DFT results

compound, symmetry, functional, result, experiment
monoclinic K3ErCl6, No. 14, r²SCAN+rVV10, "m*h,∥c 4.5 m₀; hole effective mass along [010] 11 m₀", -
TlAcW2O8, C2/c, DFT-r2SCAN, hole effective mass at 21° from the normal to the ab plane 4.3 m₀; hole effective mass along [010] 4.5 m₀; mh* along [10−1] 6.5 m₀, -
triclinic TlCrH2Cl8, No. 2, r²SCAN+U+rVV10, hole effective mass mh* at 19° from the b* axis 5.5 m₀; hole effective mass at 22° from [1−11] 13 m₀; hole effective mass at 8° from [10−1] 32 m₀, -
trigonal MgCdS2, No. 156, DFT-r2SCAN, "in-plane (ab) hole effective mass 0.92 m₀; m*h,∥c 4.6 m₀", -
monoclinic Na2HoSbS4, No. 10, DFT-r2SCAN, m* of holes at 6° from the a-axis 0.26 m₀; hole effective mass along [010] 1.5 m₀; hole effective mass at 6° from the normal to the ab plane 1.6 m₀, -
AgMg2InS4, I-42m, DFT-r2SCAN, "in-plane (ab) hole effective mass 1.2 m₀; m*h,∥c 2.6 m₀", -
rhombohedral SrAg2PbCl6, No. 148, r²SCAN+rVV10, "in-plane (ab) hole effective mass 3.9 m₀; m*h,∥c 6.3 m₀", -
Ba2MnN3, Cmce, DFT-r2SCAN, "mh* (∥ a) 0.63 m₀; m*h,∥c 2.4 m₀; hole effective mass along [010] 3.4 m₀", -
monoclinic VSb(PO4)2, No. 11, r²SCAN+U, m* of holes at 4° from the a-axis 23 m₀; hole effective mass along [010] 40 m₀, -
triclinic KSm(SO4)2, No. 2, DFT-r2SCAN, effective mass of holes at 3° to the b-axis 3.9 m₀; hole effective mass at 13° from [101] 18 m₀, -
LaBiO3, R-3, DFT-r2SCAN, "in-plane (ab) hole effective mass 1.8 m₀; m*h,∥c 43 m₀", -
monoclinic Cs2CdBr4, No. 14, r²SCAN+rVV10, m* of holes at 2° from the a-axis 0.94 m₀; hole effective mass along [010] 16 m₀; hole effective mass at 2° from the normal to the ab plane 25 m₀, -
K2Po(OH)6, R-3, DFT-r2SCAN, "in-plane (ab) hole effective mass 4.4 m₀; m*h,∥c 0.93 m₀", -
trigonal Cs3AgCr2O8, No. 164, DFT-r2SCAN, in-plane (ab) hole effective mass 11 m₀, -
tetragonal Mg6ZnVO8, No. 123, r²SCAN+U, in-plane (ab) hole effective mass 2.6 m₀, -
β-UO2(OH)2, -, r²SCAN+rVV10, "mh* (∥ a) 4.0 m₀; hole effective mass along [010] 6.3 m₀; m*h,∥c 10 m₀", -
orthorhombic RbURuO6, No. 74, DFT-r2SCAN, "mh* (∥ a) 0.65 m₀; m*h,∥c 5.3 m₀; hole effective mass along [010] 8.2 m₀", -
triclinic AgRuBrCl6, No. 1, r²SCAN+rVV10, hole effective mass at 16° from [11−1] 3.1 m₀; hole effective mass at 5° from [1−10] 11 m₀; hole effective mass at 11° from [111] 14 m₀, -
trigonal KBaYBr6, No. 163, r²SCAN+rVV10, "in-plane (ab) hole effective mass 6.4 m₀; m*h,∥c 1.2 m₀", -
La2Br5Cl, Pm, r²SCAN+rVV10, hole effective mass along [010] 1.6 m₀; hole effective mass at 4° from [101] 1.6 m₀; hole effective mass at 4° from [10−1] 6.3 m₀, -
HfSe3, Cmcm, r²SCAN+rVV10, "mh* (∥ a) 0.43 m₀; m*h,∥c 0.52 m₀; hole effective mass along [010] 1.6 m₀", "HfSe3 (P21/m): hole mass 0.27 m_e (along b, nano-ARPES)"
triclinic C2H10K4N2OPbSe4, No. 2, r²SCAN+rVV10, hole effective mass at 6° from [1−1−1] 2.2 m₀; hole effective mass at 5° from [1−11] 7.2 m₀; hole effective mass at 13° from [110] 21 m₀, -
triclinic CsK2B4PO10, No. 2, DFT-r2SCAN, hole effective mass mh* at 9° from the (100) normal 17 m₀, -
trigonal K2Li4UO6, No. 164, DFT-r2SCAN, "in-plane (ab) hole effective mass 4.4 m₀; m*h,∥c 8.6 m₀", -
monoclinic Fe(NH3)3F3, No. 14, r²SCAN+U+rVV10, hole effective mass along [010] 3.5 m₀; mh* (∥ a) 3.6 m₀, -
trigonal Cs3Cd2MnF9, No. 164, r²SCAN+U, "in-plane (ab) hole effective mass 2.4 m₀; m*h,∥c 5.0 m₀", -
orthorhombic Ta3I7, No. 64, r²SCAN+rVV10, "mh* (∥ a) 2.4 m₀; hole effective mass along [010] 3.4 m₀; m*h,∥c 8.8 m₀", -
tetragonal CoGa2O4, No. 91, r²SCAN+U, "in-plane (ab) hole effective mass 16 m₀; m*h,∥c 15 m₀", -
rhombohedral Na2LiIrCl6, No. 146, DFT-r2SCAN, "in-plane (ab) hole effective mass 5.3 m₀; m*h,∥c 7.1 m₀", -
PbMgCdF6, P-31c, DFT-r2SCAN, "in-plane (ab) hole effective mass 1.6 m₀; m*h,∥c 1.2 m₀", -
triclinic EuMoO4Cl, No. 2, DFT-r2SCAN, "m*h,∥c 1.3 m₀; m* of holes at 13° from the a-axis 47 m₀", -
Rb2TlPaF8, I-4m2, DFT-r2SCAN, in-plane (ab) hole effective mass 2.8 m₀, -